When AgNdTe2 (P2_12_12) (temperature: 300) is calculated with DFT (r2SCAN), the c-axis κ_lat at 300 K from first-principles Boltzmann transport (r²SCAN) is 0.63 W m-1 K-1.
When LiBeAs (P4/nmm) (temperature: 300, grain: 50) is calculated with DFT (r2SCAN), the c-axis κ_lat at 300 K from first-principles Boltzmann transport (r²SCAN) is 4.81 W m-1 K-1 and the bulk-normalised phonon thermal conductivity κ_ph/κ_ph,bulk at grain size d = 50 nm and T = 300 K (r2SCAN) is 60 %.
When NdAl3B4O12 (R32) is calculated with DFT (r2SCAN), the c-axis κ_lat at 300 K from first-principles Boltzmann transport (r²SCAN) is 9.48 W m-1 K-1.
When zinc-blende BeO (temperature: 300) is calculated with DFT (r2SCAN), the c-axis κ_lat at 300 K from first-principles Boltzmann transport (r²SCAN) is 458.44 W m-1 K-1. In experiments on BeO (P63mc), the thermal conductivity is 370 W/(m K) (300 K).